Computed values

At the r2SCAN+rVV10 level, ZnInAsSe in R3m shows a calculated E_g of 0.60 eV.

At the r²SCAN level, Sr8Mn2FeN8 in C2/m (remark: the magnetic order is undecided) shows a net magnetization of 0.00 μB per atom.

According to r²SCAN, Nd5NSe4 in C2/m has a V/N of 24.7 A^3/atom.

According to r²SCAN, Ni11Ru11Al20Te2 in P-4m2 has a formation enthalpy of -0.70 eV atom⁻¹.

According to r2SCAN+rVV10, Li3In2AlTe6 in I-42d has a net magnetization of 0.00 μB per atom.

According to r²SCAN, Ag5Fe4Ga3Se12 in C2 has a V/N of 24.2 A^3/atom.

At the r²SCAN level, LaCu4P3 in P4/nmm shows a V/N of 15.4 A^3/atom. Experiment gives LaCu4P3 (P4/nmm) a volume of 15.40 Å³/atom (90 K, diffraction).

At the r²SCAN level, a (10-13) slab of YbAgSn in P-6m2 shows a surface energy of 0.90 J m-2.